Pb6SSe3Te2 (space group P3m1) by PBE => computed band gap 0.40 eV
HfZr2O6 (space group C2), -3% uniaxial strain along [001] by TPSS => computed band gap 4.93 eV
HfTaSnO6 (space group Imm2) by PBEsol => computed band gap 0.00 eV
InGaSe2, sheet, +0.75% biaxial strain in its plane by optB86b-vdW => computed band gap 1.42 eV
YTaO4 (space group P-4m2), at 2 gigapascals by HSEsol => computed band gap 3.87 eV; vs experimental value: YTaO4 (phase not stated) at ambient pressure: optical gap = 5.0 eV (luminescence excitation spectrum)
L12 CuNi3, at 8 gigapascals by PBEsol => computed band gap 0.00 eV
Mo2STe3 (space group Imm2), (010) biaxial strain, ε = +1% by HSE06 => computed band gap 0.79 eV
GeSiN2O (space group Cm), (001)-plane biaxial strain: +3%, cell clamped out of plane by HSE06@PBE => computed band gap 4.92 eV
Sn2CO6 (space group C222) by HSE06 => computed band gap 3.27 eV
In2ScAlN4 (space group P3m1), on the lattice of In2GaAlN4 by WC => computed band gap 0.91 eV
Mo2Se3Te (space group P3m1), +0.75% strain applied along the [0001] axis by PBE+D3(BJ) => computed band gap 0.62 eV; vs experimental value: Mo2Se3Te (alloy, P63/mmc): optical gap = 1.42 eV (1 layer, photoluminescence peak)
SnGe3S2Se2 (space group Pm), (001) biaxial strain, ε = +0.8% by PBE0@PBE => computed band gap 2.10 eV